Simulation summary

r2SCAN meta-GGA predicts that HgCd4Te5 (space group R3m) has a clamped-ion permittivity ε_∞ computed with the r2SCAN functional of 8.70. DFT (PBEsol) gives FeB2 (space group Pnma) a shear modulus of 249 GPa and an E-modulus of 598 GPa. G0W0 with spin-orbit coupling gives Sn2O3 (space group R-3) a calculated VBM–CBM gap of 3.99 eV. r2SCAN meta-GGA gives Ti2FeIrSb2 (space group I-42d) a volume of 18.5 Å3/atom. HSE06 hybrid DFT predicts that Mg3BiSb (space group P3m1) has a calculated smallest direct gap of 0.97 eV, a calculated band-gap energy (incl. SOC) of 0.00 eV, a density of 4.98 g/cm3 and an energy above the lowest-energy combination of other phases of 8 meV atom⁻¹. r²SCAN+rVV10 predicts that Er(OH)Se (space group P2_1/m) has a shear modulus of 32 GPa and an E-modulus of 84 GPa. r²SCAN+rVV10 gives a TlHP2O7(011) slab (space group P2_1/c) (remark: perhaps lowered by a distortion) a surface energy σ of 0.52 J m⁻². r2SCAN meta-GGA predicts that Ca2Rh5B4 (space group Fmmm) has a ΔE_f of -0.69 eV per atom. r2SCAN meta-GGA predicts that a neutral vacancy on the O sublattice (V_O) in In2Ge2O7 (space group Fd-3m) (O-rich growth conditions) has an E_form of 4.58 eV. r2SCAN meta-GGA predicts that Tm4Ir7Ge6 (space group Im-3m) has a ΔE_f of -0.99 eV per atom. r2SCAN meta-GGA predicts that K3ScV2O8 (space group P-3m1) has a volume of 15.2 Å3/atom. Measurements on K3ScV2O8 (P-3m1) find a volume of 15.36 Å³/atom (293 K, diffraction). the study of a defect (r²SCAN, against HSE06's band edges) predicts that Ne at an interstitial site (Ne_i) in 2H-SiC (space group P6_3mc) has a defect formation energy at mid-gap under the most favorable growth conditions of 6.40 eV and an interstitial formation energy at mid-gap (elemental reference) of 6.40 eV. r²SCAN+D4 predicts that ikunolite (Bi4S3) has a shear modulus of 15 GPa and an E-modulus of 38 GPa. the study of adsorption in HSE06+D4 (starting from r²SCAN's structures) predicts that a Hf4GaC2(130) slab (space group Cmcm) has an adsorption energy of hydrogen from HSE06 with the D4 dispersion correction of -1.54 eV, an adsorption energy of chlorine from HSE06 with the D4 dispersion correction of -3.01 eV and a hydrogen adsorption energy minus chlorine adsorption energy using HSE06 with the D4 dispersion correction of 1.47 eV. r2SCAN meta-GGA predicts that Sc6AsS4 (space group Cmcm) has a magnetic moment of 0.00 Bohr magnetons per atom. r²SCAN+rVV10 predicts that Y4ZrN5 (space group I4/m) has a shear modulus of 142 GPa and an E-modulus of 341 GPa. r2SCAN meta-GGA gives a neutral vacancy on the Fe sublattice (V_Fe) in Fe7Ni5 (space group Cmmm) (Fe-rich growth conditions) an E_form of 1.66 eV. r2SCAN meta-GGA predicts that IrZnIn (space group Pmmm) has a ΔE_f of -0.28 eV per atom. an optimally tuned hybrid (PBE-based, with a spin-orbit correction) predicts that CuAlTe2 (space group I-42d) has a calculated E_g^dir − E_g (optimally tuned hybrid) of 0.00 eV. r²SCAN+rVV10 gives the (31-1) surface of Zn2Ge2SbAs3 (space group C2) (remark: may be polar) a surface energy σ of 0.84 J m⁻². RPBE predicts that an YNi2Si(101) slab (space group Pnma) has a RPBE ΔE_ads(*O) of -1.43 eV. r2SCAN meta-GGA gives CaFe2B6 (space group Immm) (non-spin-polarized) a ΔE_f of -0.31 eV per atom. HSE06 hybrid DFT predicts that Ba3Si2As4 (space group C2/c) has a calculated smallest direct gap of 1.46 eV, a calculated band-gap energy (incl. SOC) of 1.35 eV, a density of 4.62 g/cm3 and an energy above the lowest-energy combination of other phases of -20 meV atom⁻¹. r²SCAN+rVV10 predicts that the (101) surface of AgMg2AlS4 (space group I-42m) has a depth of the conduction band minimum below the vacuum level in semilocal DFT of 3.24 eV and an IE (semilocal DFT) of 6.17 eV.